DFT results

rock-salt indium arsenide (Fm-3m, #225), Te-on-As substitution (Te_{As}), site fraction 1/16
functional: r²SCAN
remark: doubtful
density of states within about 0.4 eV of the Fermi level: 0.524 states/eV per atom

Ca2Pd4SnGe3 (P-4m2, #115), As-on-Ge substitution (As_{Ge}) (4-fold site), site fraction 1/12
functional: HSE06
density of states within about 0.4 eV of the Fermi level: 0.387 states/eV per atom

chromium(III) selenide (P-31c, #163)
functional: LDA
density of states within about 0.4 eV of the Fermi level: 0.379 states/eV per atom
largest spin moment on one atom: 3.304 μB
measured: Cr2Se3 (R-3): ordered moment = 2.6 μB (for Cr, 6.5 K, quoted from the magnetic structure study of Adachi et al.)

Hf2Zr2S7Te (Pm, #6), Ta-on-Zr substitution (Ta_{Zr}) (next to 4 S and 2 Te), site fraction 1/4
functional: HSE06+D3(BJ)
density of states within about 0.4 eV of the Fermi level: 0.217 states/eV per atom